Simulation summary

In3Sn10Bi3 [P-62m]
functional: r2SCAN+rVV10
density: 7.78 g/cm³
energy above competing phases: 193 meV/atom
cohesive energy: 2.96 eV/atom
states at Fermi level: 0.46 per eV per atom

CaPbTe2 [P4/mmm], temperature: 300
functional: Boltzmann equation in the hybrid HSE06
mean lattice thermal conductivity at 300 K by the Boltzmann equation in HSE06: 2.30 W/(m K)
lattice thermal conductivity in its worst direction at 300 K by the Boltzmann equation in HSE06: 2.24 W/(m K)
ratio of the best direction's lattice thermal conductivity to the worst's at 300 K by the Boltzmann equation in HSE06: 1.08
mean width of the phonons, as a share of their frequency, at 300 K by the Boltzmann equation in HSE06: 3.97 %
share of the lattice thermal conductivity that is tunnelling between modes at 300 K by the Boltzmann equation in HSE06: 4.58 %

GdSeF [P4/nmm], anion: Se
functional: r2SCAN
energy of hydrolysis to H2Se: -0.47 eV per H₂O

LuNiO3 [Pnma]
functional: r2SCAN
largest atomic moment: 1.33 μB
magnetisation: 0.23 T
lead of parallel spins over the best other order: 12 meV per magnetic atom
expt.: ordered moment 1.4 μB (for Ni, the larger of two Ni sites' moments, at 2 K, by neutron diffraction, on a powder)

Ba3Sc2O6 [I4/mmm]
functional: r2SCAN
lattice thermal conductivity along a at 300 K by the Boltzmann equation in r2SCAN: 5.03 W/(m K)
lattice thermal conductivity along b at 300 K by the Boltzmann equation in r2SCAN: 5.03 W/(m K)
lattice thermal conductivity along c at 300 K by the Boltzmann equation in r2SCAN: 3.24 W/(m K)
free path beyond which half of the heat is carried at 300 K by the Boltzmann equation in r2SCAN: 16.9 nm
mean lattice thermal conductivity with one isotope of each element at 300 K by the Boltzmann equation in r2SCAN: 4.44 W/(m K)
share of the heat-carrying phonons' scattering that is by four-phonon collisions at 300 K by the Boltzmann equation in r2SCAN: 9.9 %

Na3InO3 [P21/c]
functional: r2SCAN, of the electrons alone, at long wavelengths
birefringence: 0.027
refractive index: 1.782

delafossite AgAlO2 [R-3m]
functional: HSE06
highest vibration at Γ, without the longitudinal shift, in HSE06: 716 cm⁻¹
scattering efficiency of the strongest Raman line above 50 cm⁻¹ in HSE06: 234.4 10⁻⁹ per cm and steradian
scattering efficiency of all the Raman lines above 50 cm⁻¹, longitudinal ones aside, in HSE06: 251.6 10⁻⁹ per cm and steradian
share of the strongest Raman line in the spectrum's area, in HSE06: 93 %
frequency of the strongest Raman line in HSE06: 716 cm⁻¹
expt.: highest zone-centre phonon 711 cm⁻¹ (3-layer polytype, powder, Raman)

UNi4Pt [F-43m]
functional: r2SCAN
bulk modulus: 202 GPa